VCu3 (space group Pmmn); DFT (r2SCAN); mass density: 8.428 g/cc; mean nearest-neighbor separation: 2.498 Å; cell length a: 4.164 Å; b: 5.401 Å; c-axis lattice parameter: 4.233 Å; shortest interatomic distance involving Cu: 2.495 Å
Ir₂Cr (space group I4/mmm, tetragonal), at the lattice parameters of CrPt₂; rSCAN; net magnetic moment μ: 0.00 μ_B/atom
Nb₂TaSiC₄ (space group P3m1, trigonal), P3m1 site ordering, fraction of unlike pairs = 30%; hybrid DFT (HSE06) (remark: doubtful: it includes the strain energy of another functional's geometry); enthalpy of formation: 0.02 eV atom⁻¹
Sn₂HfS₅Se (space group Cm, monoclinic), pressure: 1 GPa; rev-vdW-DF2; calculated lowest direct band-gap energy E_dir: 0.819 eV
Ti3C2Si (space group P63/mmc), at 6 GPa; r²SCAN+rVV10; calculated band gap: 0.00 eV [measured: Ti3C2Si (P63/mmc) at ambient pressure: band gap = 0 eV (a metal, no gap)]
thallium nitrite (space group P3₁21, trigonal), (0001) biaxial strain, ε = +1.2%; DFT (r2SCAN); calculated band gap: 1.87 eV
Cd₃MgSe₂Te₂ (space group Cmmm, orthorhombic); DFT (LDA); average volume per atom: 23.5 Å3/atom
AlYCO (space group R3̄m, rhombohedral); DFT (r2SCAN); compression modulus: 164 GPa
Ga₃InN₄ (space group R3m, rhombohedral); SCAN+rVV10; calculated band gap: 0.85 eV [measured: Ga3InN4 (alloy, P63mc): band gap = 2.55 eV (film, 105 nm, 295 K, optical transmission)]
Nb₂FeS₆ (space group Cm, monoclinic), +1.6% uniaxial deformation along [010]; r²SCAN+D3(BJ) (remark: doubtful); CBM effective mass: 0.52 m0
MnNi₂Sb (space group Pm3̄m, cubic); DFT (r2SCAN); density of electronic states g(E) within roughly 0.4 eV on either side of the Fermi level: 0.476 states/eV per atom; near-EF spin polarization: -15.07 %; maximum spin magnetic moment on a single atom: 3.837 μB
SnSr₃Te₄ (space group Pmm2, orthorhombic), +2% uniaxial deformation along [001]; DFT (r2SCAN); strain energy: 1.922 meV/atom; longitudinal stress in uniaxial tension (+) or compression (−): 0.848 GPa